Computed values

Q: What does r2SCAN give for TiRh₂Ni (space group P4/mmm)?
A: The unit-cell parameter a is 3.829 Å, the length of lattice vector c is 3.584 Å, the mass density is 9.873 g/cm^3 and the mean nearest-neighbor separation is 2.622 Å.

Task: estimate the PBEsol result for In₂BP₃ (space group I4̄m2).
Answer: unit-cell parameter a 3.746 Å, length of lattice vector c 17.15 Å, mass density 4.601 g/cm^3, mean nearest-neighbor separation 2.302 Å, smallest first-neighbour distance of boron 2.130 Å and longest B–X distance (X = first-shell neighbor) 2.130 Å

Q: What does r2SCAN give for Sc2RuIr (space group Cmmm)?
A: The unit-cell parameter a is 6.398 Å, the length of lattice vector b is 6.399 Å, the length of lattice vector c is 3.200 Å, the mass density is 9.713 g/cm^3, the mean nearest-neighbor separation is 2.771 Å and the average bond length from Ru to its 8 closest atoms is 2.771 Å.

Task: estimate the r2SCAN+D3(BJ) result for Sn₂PtS₄Se₂ (space group C2/m) ((100) biaxial strain, ε = -0.5%).
Answer: unit-cell parameter a 13.14 Å, length of lattice vector b 3.666 Å, length of lattice vector c 8.803 Å, mass density 5.832 g/cm^3, mean nearest-neighbor separation 2.483 Å and smallest first-neighbour distance of sulfur 2.388 Å

Q: What does r2SCAN give for Co₂NiAl (space group P4/mmm) (-1% axial strain in the [110] direction)?
A: The unit-cell parameter a is 3.412 Å, the length of lattice vector c is 3.845 Å, the mass density is 7.551 g/cm^3, the mean nearest-neighbor separation is 2.400 Å, the smallest first-neighbour distance of aluminum is 2.400 Å and the longest Al–X distance (X = first-shell neighbor) is 2.570 Å.

Q: What does HSE06 give for SrCaTi2SnO8 (space group Cm)?
A: The unit-cell parameter a is 11.52 Å, the length of lattice vector b is 6.125 Å, the length of lattice vector c is 5.273 Å, the mass density is 4.495 g/cm^3, the mean nearest-neighbor separation is 2.014 Å and the β angle of the conventional unit cell is 111.0 degrees.

Task: estimate the r2SCAN result for CuIn₂PSe₂ (space group I4̄m2) (under 8 GPa).
Answer: unit-cell parameter a 4.021 Å, length of lattice vector c 16.78 Å, mass density 5.899 g/cm^3, mean nearest-neighbor separation 2.405 Å, smallest first-neighbour distance of phosphorus 2.471 Å and longest P–X distance (X = first-shell neighbor) 2.471 Å

Task: estimate the r2SCAN result for rock-salt CdS (space group Fm3̄m) (-1% axial strain in the [111] direction).
Answer: unit-cell parameter a 5.453 Å, mass density 5.919 g/cm^3, mean nearest-neighbor separation 2.726 Å, smallest first-neighbour distance of sulfur 2.726 Å, longest S–X distance (X = first-shell neighbor) 2.726 Å and average transverse strain 0.310 %
When unstrained CdS (Fm-3m) is measured, a = 5.464 Å (powder). When unstrained CdS (wurtzite, zincblende) is measured, the density is 4.82 g/cm³ (300 K).